Calculated properties

Compound  Space group  System  Theory  Remark  Result  observed
ZrTi2N3  I4/mmm, no. 139  Mn substitutional on Ti, 1 in 10  DFT (PBE)  -  average DOS within approximately ±0.4 eV of the Fermi level 0.404 states/eV per atom; spin polarization near the Fermi level -0.84 %; total spin moment per cell 3.706 Bohr magnetons; maximum local spin moment 3.353 Bohr magnetons  -
Zr4GeSb7  Pm, no. 6  neutral Sb vacancy (site 7 of 7), 24-atom cell  DFT-LDA  -  average DOS within approximately ±0.4 eV of the Fermi level 0.393 states/eV per atom  -
Ti2HfCN2  P3m1, no. 156  -  LDA+SOC  -  average DOS within approximately ±0.4 eV of the Fermi level 0.351 states/eV per atom  -
tetragonal WSi2  I4/mmm, no. 139  Ni substitutional on Si, under -3.6% of biaxial strain in the (001) plane, 25% Ni  DFT (PBEsol)  -  average DOS within approximately ±0.4 eV of the Fermi level 0.786 states/eV per atom  -
Pd2Au3Cu2Si3  P2/m, no. 10  -  DFT (PBE)  -  average DOS within approximately ±0.4 eV of the Fermi level 0.333 states/eV per atom  -
Li6CuAl  P-6m2, no. 187  Ag substitutional on Li (site 1 of 2), 16.7% Ag  AM05  -  average DOS within approximately ±0.4 eV of the Fermi level 0.344 states/eV per atom  -
HfN  I4/mmm, no. 139  -  DFT (PBE)  -  average DOS within approximately ±0.4 eV of the Fermi level 0.306 states/eV per atom; directionally averaged bare plasma frequency 9.128 eV; ω_p (basal plane) 9.112 eV; c-axis Drude plasma frequency 9.159 eV; direction-averaged ρλ 6.618 10⁻¹⁶ Ω m²; ρ_0λ within the basal plane 6.631 10⁻¹⁶ Ω m²  HfN (Fm-3m): plasma energy = 8.01 eV (film, 295 K, Drude-Lorentz fit to published optical spectra), plasma energy = 7.3 eV (film, 295 K, Drude-Lorentz fit to published optical spectra)
CuAl7  P2/m, no. 10  -  DFT (PBEsol)  -  average DOS within approximately ±0.4 eV of the Fermi level 0.389 states/eV per atom  -
Pb3Ge2Si  P3m1, no. 156  neutral Pb vacancy (next to 4 Ge), 24-atom cell  DFT (r2SCAN)  -  average DOS within approximately ±0.4 eV of the Fermi level 0.280 states/eV per atom  -
Co5O8  F-43m  Cu substituting for Co (4-fold site), 1 in 10  DFT (r2SCAN)  doubtful  average DOS within approximately ±0.4 eV of the Fermi level 0.595 states/eV per atom; spin polarization near the Fermi level -74.06 %  -
IrGa3  P42/mnm, no. 136  -  revPBE  -  average DOS within approximately ±0.4 eV of the Fermi level 0.262 states/eV per atom  -
Pd4TeSe7  P3m1, no. 156  -  DFT (PBE)  -  average DOS within approximately ±0.4 eV of the Fermi level 0.399 states/eV per atom  -
WB4  Immm, no. 71  neutral interstitial H, 40-atom cell  DFT (PBEsol)  -  average DOS within approximately ±0.4 eV of the Fermi level 0.107 states/eV per atom  -
B2 MgAg  -  Cd substitutional on Mg, 1 in 16  DFT (PBE)  -  average DOS within approximately ±0.4 eV of the Fermi level 0.284 states/eV per atom  -
fcc Pd  -  -  DFT-LDA  doubtful  average DOS within approximately ±0.4 eV of the Fermi level 1.650 states/eV per atom  -
TaWS3Se  P3m1, no. 156  Sb substitutional on S (site 2 of 3), 1 in 12  DFT-LDA  doubtful  average DOS within approximately ±0.4 eV of the Fermi level 0.462 states/eV per atom  -
RuRhAl2  Pm, no. 6  neutral Al vacancy (site 6 of 6), 24-atom cell  SCAN  doubtful  average DOS within approximately ±0.4 eV of the Fermi level 0.544 states/eV per atom  -
TaSi2C3  P3m1, no. 156  Cr substitutional on Ta (site 2 of 2), 1 in 8  r2SCAN+rVV10  -  average DOS within approximately ±0.4 eV of the Fermi level 0.143 states/eV per atom; spin polarization near the Fermi level -0.10 %; total spin moment per cell 2.335 Bohr magnetons; maximum local spin moment 1.618 Bohr magnetons  -
Ti5ZrN6  P-3m1  B substituting for N (site 3 of 3), 16.7% B  DFT (PBE)  -  average DOS within approximately ±0.4 eV of the Fermi level 0.438 states/eV per atom  -
Si4C3Ge  Amm2, no. 38  -  DFT (PBEsol)  -  average DOS within approximately ±0.4 eV of the Fermi level 0.114 states/eV per atom  -
α-TiCl3  R-3  Cd substituting for Ti, 12.5% Cd  PBE+D3(BJ)  doubtful: the average over energy may be far from the value at the Fermi level itself, and can even change the other way  average DOS within approximately ±0.4 eV of the Fermi level 0.502 states/eV per atom; spin polarization near the Fermi level 87.96 %  -
RuCuAl2  Amm2, no. 38  neutral Ru vacancy (next to 8 Al, 1 Cu and 5 Ru), 24-atom cell  WC  -  average DOS within approximately ±0.4 eV of the Fermi level 0.326 states/eV per atom  -
AlCu  R-3m, no. 166  neutral Cu antisite on the Al site, 32-atom cell  DFT (r2SCAN)  doubtful  average DOS within approximately ±0.4 eV of the Fermi level 0.306 states/eV per atom  -
Zr2TiN3  P-3m1, no. 164  -  BLYP  -  average DOS within approximately ±0.4 eV of the Fermi level 0.357 states/eV per atom  -
CaZnCu4  Cmmm, no. 65  -  revPBE  -  average DOS within approximately ±0.4 eV of the Fermi level 0.412 states/eV per atom  -
SnGeSe4  P2/m, no. 10  under +1.5% of biaxial strain in the (100) plane ({0001} on the underlying hexagonal axes)  rev-vdW-DF2  -  average DOS within approximately ±0.4 eV of the Fermi level 0.277 states/eV per atom  -
Pt3Zn2Ni  C2/m, no. 12  -  DFT (PBE)  -  average DOS within approximately ±0.4 eV of the Fermi level 0.665 states/eV per atom; spin polarization near the Fermi level -27.82 %; maximum local spin moment 0.524 Bohr magnetons; mixing enthalpy with respect to P4/mmm PtZn and P4/mmm PtNi 4.581 meV per atom  -
In  Im-3m, no. 229  -  revPBE  -  average DOS within approximately ±0.4 eV of the Fermi level 0.474 states/eV per atom  -
CoNi3H4  Pm-3m, no. 221  -  DFT (PBEsol)  -  average DOS within approximately ±0.4 eV of the Fermi level 0.795 states/eV per atom; spin polarization near the Fermi level -29.43 %; maximum local spin moment 0.644 Bohr magnetons; mixing enthalpy with respect to Fm-3m NiH and Fm-3m CoH 31.50 meV per atom  -
HfZrTiN3  P3m1, no. 156  -  DFT (PBE)  -  average DOS within approximately ±0.4 eV of the Fermi level 0.343 states/eV per atom  -
Sn5C3  P-43m  Bi substituting for Sn (4-fold site), 1 in 20  optB86b-vdW  -  average DOS within approximately ±0.4 eV of the Fermi level 0.267 states/eV per atom  -
LiPtAl2  Fm-3m  -  DFT (r2SCAN)  -  average DOS within approximately ±0.4 eV of the Fermi level 0.202 states/eV per atom  -